DFT results

Calculations on the neutral Se vacancy (site 4 of 7) in trigonal W2Mo2SSe7 (No. 156) (36-atom cell) with r²SCAN+D3(BJ) yield a theoretical largest energy gap near the Fermi level of 0.743 eV and a theoretical E_LUMO − E_HOMO of 0.743 eV.

With HSE06@PBE, we obtain for a neutral Ga-on-B antisite in GaB2Al3N6 (P31m) (36-atom cell) a theoretical largest energy gap near the Fermi level of 5.270 eV and a theoretical E_LUMO − E_HOMO of 5.270 eV.

In experiments on Al0.8Ga0.2Sb (alloy, F-43m), the band gap is 1.49 eV (300 K, cast ingot, p-type 8.6e17 to 2.8e18 cm-3, optical). Calculations on a Cd substitutional on Al (site 1 of 2) in monoclinic gallium aluminum antimonide GaAl4Sb5 (No. 8) (1 in 12) with DFT-PBEsol yield a theoretical largest energy gap near the Fermi level of 0.830 eV and a theoretical E_LUMO − E_HOMO of 0.000 eV.

With r²SCAN+rVV10, we obtain for an As substitutional on S in trigonal ZrHfS2Se2 (No. 164) (1 in 8) a theoretical largest energy gap near the Fermi level of 0.257 eV and a theoretical E_LUMO − E_HOMO of 0.000 eV.

With HSE06@PBE, we obtain for an Al substitutional on Ga (site 1 of 3) in orthorhombic indium gallium arsenide InGa5As6 (No. 25) (1 in 10) a theoretical largest energy gap near the Fermi level of 1.001 eV and a theoretical E_LUMO − E_HOMO of 1.001 eV.

With HSE06@PBE, we obtain for a neutral Ga-on-Al antisite defect in monoclinic gallium aluminum antimonide Ga2AlSb3 (No. 8) (30-atom cell) a theoretical largest energy gap near the Fermi level of 1.099 eV and a theoretical E_LUMO − E_HOMO of 1.099 eV.

With DFT-HSE06, we obtain for triclinic tin zinc oxide Sn3ZnO4 (No. 2) a theoretical largest energy gap near the Fermi level of 1.555 eV and a theoretical E_LUMO − E_HOMO of 1.555 eV.

With r²SCANh, we obtain for a Mo substitutional on Ta in rhombohedral silver tantalum oxide AgTaO3 (No. 167) (1 in 8) a theoretical largest energy gap near the Fermi level of 1.641 eV and a theoretical E_LUMO − E_HOMO of 0.000 eV.

With DFT-PBEsol, we obtain for a Te substitutional on Se in a sheet of platinum selenide PtSe2 (1 in 24) a theoretical largest energy gap near the Fermi level of 1.298 eV and a theoretical E_LUMO − E_HOMO of 1.298 eV.

In experiments on undoped MgO (rock-salt, Fm-3m), the band gap is 7.8 eV (approximate). Calculations on a neutral O self-interstitial in wurtzite MgO (48-atom cell) with mBJ yield a theoretical largest energy gap near the Fermi level of 5.812 eV and a theoretical E_LUMO − E_HOMO of 5.812 eV.

In experiments on In3AlP4 (alloy, P63mc), the band gap is 2.05 eV (nanostructure, 300 K, cathodoluminescence). Calculations on In3AlP4 (P-4m2) with DFT-PBE yield a theoretical largest energy gap near the Fermi level of 1.035 eV and a theoretical E_LUMO − E_HOMO of 1.035 eV.

As measured, undoped Ga0.5In0.5As (alloy, F-43m) has a band gap of 0.75 eV. Calculations on the neutral As vacancy (next to 1 Ga and 3 In) in CuPt-ordered InGaAs2 (No. 160) (28-atom cell) with DFT-PBEsol yield a theoretical largest energy gap near the Fermi level of 0.452 eV and a theoretical E_LUMO − E_HOMO of 0.000 eV.

With DFT (LDA), we obtain for rhombohedral SnGe3Se2Te2 (No. 160) a theoretical largest energy gap near the Fermi level of 0.470 eV and a theoretical E_LUMO − E_HOMO of 0.470 eV.

Calculations on monoclinic W4S7Se (No. 6) with PBE0@PBE yield a theoretical largest energy gap near the Fermi level of 2.027 eV and a theoretical E_LUMO − E_HOMO of 2.027 eV.

Calculations on tetragonal hafnium zirconium oxide HfZrO4 (No. 119) with DFT-HSE06 yield a theoretical largest energy gap near the Fermi level of 5.727 eV and a theoretical E_LUMO − E_HOMO of 5.727 eV.

Measurements on ZnTe (F-43m) find a band gap of 2.39 eV (2 K). With DFT (LDA), we obtain for the zinc telluride ZnTe a theoretical largest energy gap near the Fermi level of 1.035 eV and a theoretical E_LUMO − E_HOMO of 1.035 eV.

Calculations on orthorhombic Ga3AlP3As (No. 38) with HSE06@PBE yield a theoretical largest energy gap near the Fermi level of 2.038 eV and a theoretical E_LUMO − E_HOMO of 2.038 eV.

When undoped LiGaSe2 (I-42d) is measured, the band gap is 3.3 eV (powder, diffuse reflectance). With DFT-PBEsol, we obtain for a Zn substitutional on Li in tetragonal lithium gallium selenide LiGaSe2 (No. 122) (1 in 8) a theoretical largest energy gap near the Fermi level of 1.680 eV and a theoretical E_LUMO − E_HOMO of 0.000 eV.

With PBE+D3(BJ), we obtain for a neutral In vacancy (site 3 of 4) in In2GaAlAs2P2 (P1) (32-atom cell) a theoretical largest energy gap near the Fermi level of 0.344 eV and a theoretical E_LUMO − E_HOMO of 0.000 eV.

With HSEsol, we obtain for trigonal Cd3Hg3SSe5 (No. 156) a theoretical largest energy gap near the Fermi level of 0.456 eV and a theoretical E_LUMO − E_HOMO of 0.456 eV.

Calculations on I substituting for S in antifluorite Rb2S (Fm-3m) (6.25% I) with DFT-PBEsol (remark: doubtful: the moment doesn't fit the electron count, so bands are partly filled on this k-mesh) yield a theoretical largest energy gap near the Fermi level of 1.763 eV and a theoretical E_LUMO − E_HOMO of 0.000 eV.

With PW91, we obtain for a Se substitutional on I in tetragonal Rb2BrI (No. 123) (1 in 8) a theoretical largest energy gap near the Fermi level of 3.391 eV and a theoretical E_LUMO − E_HOMO of 0.000 eV.

With DFT-PBEsol, we obtain for trigonal TiSiC2 (No. 156) a theoretical largest energy gap near the Fermi level of 0.784 eV and a theoretical E_LUMO − E_HOMO of 0.784 eV.

Calculations on a neutral Cd self-interstitial in rhombohedral calcium cadmium fluoride CaCdF4 (No. 166) (24-atom cell) with HSE06@PBE yield a theoretical largest energy gap near the Fermi level of 3.956 eV and a theoretical E_LUMO − E_HOMO of 3.956 eV.